Calculated properties

MoNbRe2 in No. 12; DFT (r2SCAN); calculated band gap: 0.00 eV
CuAlTi2O6 in No. 146, (0001)-plane biaxial strain: +2.4%; DFT (r2SCAN); out-of-plane strain ε⊥ for the (0001) orientation: -1.756 %
NbNi3 in No. 59, (010)-plane biaxial strain: +1.2%; vdW-DF-cx; cell volume per atom: 12.2 Å^3/atom; vs lab value: unstrained NbNi3 (Pmmn): volume = 12.44 Å³/atom (diffraction)
Mg3CuO4 in No. 221; DFT (r2SCAN); cell volume per atom: 9.2 Å^3/atom
CoPS4, isolated sheet; hybrid DFT (HSE06); IP: 6.53 eV
In2TeS in No. 8; DFT (PBE); calculated band gap: 0.80 eV
Pb2TiSnO6 in No. 123, under 3 GPa pressure; DFT (PBE) (remark: doubtful); me*: 0.73 m₀
Sn3TeSe5 in No. 156, in the unit cell of Pt3TeSe5; PBE+D3(BJ); calculated band gap: 0.00 eV
α-quartz-type gallium orthoarsenate, under uniaxial strain of -0.8% in the [11-20] direction; DFT (PBEsol); cell volume per atom: 13.8 Å^3/atom; vs lab value: unstrained GaAsO4 (P3121): volume = 13.63 Å³/atom (293 K, diffraction)
Mg5S3Te2 in R3m; DFT (PBE) (remark: without LO-TO splitting); maximum zone-center phonon frequency (no LO-TO splitting): 381 cm^-1
BaCaH4 in No. 31, in the unit cell of SrCaH4; hybrid DFT (HSE06); calculated direct gap Eg,dir: 3.845 eV
FeCo2NiB4 in No. 6, (100)-plane biaxial strain: -4.5%; DFT (PBE) (remark: doubtful); strain energy: 50.69 meV/atom
GaAl2Sb3 in No. 156; DFT (PBEsol); cell volume per atom: 29.1 Å^3/atom
ScY2InO6 in No. 146; MACE-MPA-0 (machine-learned potential); cell volume per atom: 13.7 Å^3/atom
InGa3Te2Se2 in No. 156, (0001)-plane biaxial strain: -1.5%; PBE+D3(BJ); cell volume per atom: 27.6 Å^3/atom
Pb2SiN2Cl2 in No. 12, under 2 GPa pressure; HSE06@PBE; calculated band gap: 3.07 eV